First-principles data

an optimally tuned hybrid predicts that diamond cubic Si in Fd-3m (on the r2SCAN structure) has a theoretical VBM–CBM gap of 1.14 eV. Experimentally, Si (Fd-3m) has a band gap of 1.1 eV (diamond cubic). vdW-DF3-opt2 gives Heusler Ru2HfSn in Fm-3m a heat of formation of -0.61 eV per atom. r2SCAN meta-GGA gives B6P in R-3m a lattice parameter a of 5.977 angstrom. Experiment gives it a = 5.99, c = 11.84 Å (rhombohedral). revPBE predicts that pseudobrookite-type MgTi2O5 has a cell volume per atom of 11.9 Å^3/atom. In experiments on it, the volume is 11.37 Å³/atom (diffraction). PBEsol, harmonic, on the crystal relaxed again in that gives GaN a maximum Gamma-point phonon wavenumber with the LO-TO correction of 717 cm-1. In the lab, it shows a zone-centre LO phonon of 744 cm⁻¹ (wurtzite, A1 (E parallel to c)). vdW-DF2 gives CrCl3 in C2/m a cell volume per atom of 24.2 Å^3/atom. Experimentally, CrCl3 (P3212) has a volume of 22.60 Å³/atom (diffraction). r²SCAN+rVV10 predicts that cyanospinel K2Zn(CN)4 has a lattice parameter a of 12.407 angstrom. In experiments on K2Zn(CN)4 (Fd-3m), a = 12.54 Å (spinel). PET-MAD (a learned potential that was trained on r²SCAN), at its own relaxed structure and not DFT's predicts that Pd3Si in Pnma has a cell volume per atom of 14.6 Å^3/atom. PBE0 predicts that ZrGeO4 in I4_1/a has a theoretical direct band gap of 6.74 eV. HSE06 hybrid DFT gives M'-YTaO4 in P2/c a heat of formation of -3.40 eV per atom. When it is measured, the formation enthalpy is -2067 kJ/mol (M' monoclinic, powder, 298 K, oxide melt solution calorimetry with literature oxide enthalpies). r²SCANh gives BaIn2O4 in P21/c (on the r2SCAN structure) a theoretical direct band gap of 2.60 eV. Measurements on BaIn2O4 (P21/c) find a band gap of 2.8 eV (monoclinic, powder, diffuse reflectance). r²SCAN+D4 gives CsNO3 in P31 a theoretical direct band gap of 4.01 eV. r²SCANh predicts that α-Sc has a Sc spin moment of 0.50 Bohr magnetons. r²SCAN0 predicts that K2Mg(CO3)2 in R-3m has a theoretical direct band gap of 7.56 eV. GGA-PBE predicts that A15 Nb3Au has a cell volume per atom of 17.9 Å^3/atom. When it is measured, the volume is 17.73 Å³/atom (diffraction). vdW-DF-cx predicts that Ruddlesden-Popper Ba3Zr2S7 in P4_2/mnm has a heat of formation of -2.01 eV per atom.